Simulation summary

* WCd$_6$ (space group Fm-3m): DFT-PBEsol mean atomic volume 20.9 Å3/atom
* ordered Hg$_{0.2}$Mg$_{0.8}$Se$_{0.4}$Te$_{0.6}$ (space group R3m), uniaxial [11-20] strain of -1.6%: MACE-MPA-0+D3(BJ) (machine-learned potential) mean atomic volume 30.5 Å3/atom
* CoVO$_4$ (space group Cmmm): DFT-r2SCAN mean atomic volume 9.1 Å3/atom
* Pd$_{20}$AgAu$_3$ (space group I4/mmm): EAM (force field) mean atomic volume 15.1 Å3/atom
* HfNi$_2$Ru$_4$Zn (space group Amm2): HSEsol mean atomic volume 13.2 Å3/atom
* L12 CrPt$_3$, biaxial ε$_∥$ = -1.5%, (110) plane: DFT-PBEsol mean atomic volume 14.2 Å3/atom; vs expt.: unstrained CrPt3 (Pm-3m): volume = 14.52 Å³/atom (diffraction)
* CrFe$_5$Al$_4$ (space group P4/mmm): DFT (LDA) mean atomic volume 10.9 Å3/atom
* Ti$_3$VC$_3$ (space group Cmcm): DFT-HSE06 mean atomic volume 11.0 Å3/atom
* C$_8$H$_{18}$As$_2$O$_4$ (space group C2/m), under 2 GPa: r2SCAN+D4 mean atomic volume 9.2 Å3/atom
* rock-salt YSe (space group Fm-3m): SevenNet-0 (machine-learned potential) mean atomic volume 24.1 Å3/atom; vs expt.: volume = 23.19 Å³/atom (diffraction)
* GaBiS (space group C2/m), biaxial ε$_∥$ = -0.5%, (100) plane: HSE06+D3 mean atomic volume 27.6 Å3/atom
* Ti$_5$Cd$_2$ (space group C2/m): DFT-r2SCAN mean atomic volume 17.9 Å3/atom
* Sr2UCdO6 (space group Fm-3m): DFT-PBEsol mean atomic volume 15.3 Å3/atom
* Ag$_2$SnP$_2$ (space group P-3m1): DFT-PBEsol mean atomic volume 19.1 Å3/atom
* SrTiSb$_2$ (space group R-3m): DFT-PBEsol mean atomic volume 27.1 Å3/atom
* CeSi$_2$ (cerium disilicide) (space group I4$_1$/amd): DFT-PBEsol mean atomic volume 19.2 Å3/atom
* TaW$_2$ (space group Fd-3m): r2SCAN-L mean atomic volume 17.5 Å3/atom
* ZrSiO$_4$ (zirconium orthosilicate) (space group Cmmm): DFT-r2SCAN mean atomic volume 10.3 Å3/atom; vs expt.: ZrSiO4 (I41/amd): volume = 10.90 Å³/atom (diffraction)
* Ca3N2 (space group P-3m1): r2SCAN+D3(BJ)-ATM mean atomic volume 16.9 Å3/atom
* TiNb$_5$Co$_4$Ni$_2$ (space group Imm2): DFT-PBEsol mean atomic volume 13.5 Å3/atom
* ScAl$_3$S$_4$F$_4$ (space group P3m1): r2SCAN+D3(BJ) mean atomic volume 19.9 Å3/atom
* Ca$_2$CoNi$_3$P$_4$ (space group P-4m2): DFT-PBEsol mean atomic volume 13.9 Å3/atom
* Au2InBi2 (space group P63/mmc), at 2 GPa: MS-B86bl mean atomic volume 25.3 Å3/atom
* ordered CsLaTe$_{0.5}$Se$_{1.5}$ (space group P3m1): DFT-PBEsol mean atomic volume 36.4 Å3/atom